half-Heusler yttrium platinum antimonide by r²SCAN+rVV10 -> volume 23.5 Å³ per atom [measured: volume = 23.05 Å³/atom (diffraction)]